Simulation summary

Formula & Symmetry & Case & Method & Remark & Result & observed \\
\hline
AlTb3Br3 & Pm-3m, No. 221 & - & r2SCAN+rVV10 & - & energy of formation -1.37 eV per atom & - \\
PtSr & Fm-3m, No. 225 & - & r2SCAN & - & volume 28.6 Å³ per atom & - \\
Zr5Si2SbO & Cmcm, No. 63 & - & r2SCAN & - & net moment 0.00 μB per atom & - \\
V4CoLiO8 & F-43m, No. 216 & - & r2SCAN & - & energy of formation -2.45 eV per atom & - \\
(001)-oriented In2Ba3O6 surface & I4/mmm, No. 139 & sites: 1 & the study of adsorption in the RPA (on RPBE's orbitals and r2SCAN's structures) & - & adsorption energy of CO in the RPA 0.19 eV & - \\
AlGaO3 & R3c, No. 161 & - & DD-r2SCANH with spin-orbit coupling & - & calculated band gap 7.45 eV & AlGaO3 (alloy, R-3c): band gap 6.45 eV (film, XPS energy-loss onset) \\
Zn4BaS5 & P213, No. 198 & - & r2SCAN+rVV10 & - & density 4.26 g/cm³; energy above competing phases 118 meV/atom; cohesive energy 3.59 eV/atom & - \\
Cs2Sr3Ti4O11F2 & Amm2 & - & r2SCAN+rVV10 & - & net moment 0.00 μB per atom & - \\
Al2Cd2Hf8N5 & P-3m1, No. 164 & - & r2SCAN & - & volume 15.2 Å³ per atom & - \\
(112)-oriented TaInBi2O7 surface & Imma, No. 74 & - & r2SCAN & perhaps lowered by a distortion & surface energy 0.76 J/m² & - \\
(010)-oriented GaNaK2As2 surface & Ibam, No. 72 & - & HSE06, as a correction to r2SCAN+rVV10 & - & ionisation energy by HSE06 2.45 eV; electron affinity by HSE06 at the most stable face 0.48 eV & - \\
Zn3HgTe4 & I-42m, No. 121 & - & HSE06 & - & calculated least direct gap 1.56 eV; calculated band gap with spin-orbit coupling 1.25 eV & - \\
PdBaTe2 & Cmcm, No. 63 & - & HSE06 & - & calculated least direct gap 0.47 eV; calculated band gap with spin-orbit coupling 0.29 eV & - \\
(100)-oriented GeH2TeO6 surface & P1, No. 1 & - & r2SCAN+D4 & - & surface energy 0.78 J/m² & - \\
(011)-oriented HfK2O3 surface & Pnma, No. 62 & - & r2SCAN & - & ionization potential 3.69 eV & - \\
GaPbSr5N3 & Pnma, No. 62 & - & HSE06 & - & calculated least direct gap 0.11 eV; calculated band gap with spin-orbit coupling 0.00 eV & - \\
GaNiLa & P21/c, No. 14 & - & r2SCAN & - & energy of formation -0.61 eV per atom & - \\
Hf3Lu2 & Cmcm, No. 63 & compare: mixture & LDA against the same mixture relaxed again & - & energy in LDA above the mixture of its competing phases 21 meV per atom & - \\
BiNi2Y5 & I4/mcm, No. 140 & - & r2SCAN & - & density 6.39 g/cm³; energy above competing phases 24 meV/atom; cohesive energy 4.50 eV/atom; states at Fermi level 0.85 per eV per atom & - \\
Sn2BaP2 & R-3m, No. 166 & - & r2SCAN+rVV10 & - & energy of formation -0.61 eV per atom & - \\
BaH2S4 & P21 & - & rev-vdW-DF2 & - & density 3.12 g/cm³; energy above competing phases 29 meV/atom & - \\
(100)-oriented Ta4CN3 surface & Fmm2, No. 42 & - & r2SCAN & - & surface energy 3.17 J/m² & - \\
beta-ZnB4O7 & - & - & r2SCAN & - & hole self-trapping energy 0.45 eV; depth of the self-trapped hole's level 1.68 eV & - \\
RhCo3FeCrSi2 & Pmm2, No. 25 & - & r2SCAN & - & energy of formation -0.41 eV per atom & - \\
Cu2SmSi2 & I4/mmm, No. 139 & - & r2SCAN & - & bulk modulus 123 GPa & - \\
Ba16HgPt7O24 & Cmmm & - & HSE06 & - & volume 17.7 Å³ per atom & - \\
calcite-type InBO3 & R-3c & - & r2SCAN & - & bulk modulus 175 GPa & bulk modulus 158 GPa (synchrotron powder XRD in a diamond anvil cell at room temperature) \\
(010)-oriented Li2Si4O9 surface & Ccc2, No. 37 & - & HSE06, as a correction to r2SCAN+rVV10 & - & ionisation energy by HSE06 7.84 eV; electron affinity by HSE06 0.51 eV & - \\
Zr4Sc8Cs3O8N8 & Cm, No. 8 & - & r2SCAN+rVV10 & - & volume 14.1 Å³ per atom & - \\
ZrHf3O6 & Cmm2, No. 35 & - & LDA & - & bulk modulus 276 GPa & - \\
TiTe2 & P63mc, No. 186 & - & r2SCAN+rVV10 & - & volume 27.8 Å³ per atom & TiTe2 (P-3m1): volume 26.76 Å³/atom (diffraction) \\
Zn2InAl3Se8 & P-4 & - & the study of doping limits (r2SCAN+rVV10, against HSE06's band edges) & - & n-type doping limit below the conduction-band bottom 0.63 eV; p-type doping limit above the valence-band top 0.91 eV; lower doping limit 0.63 eV & - \\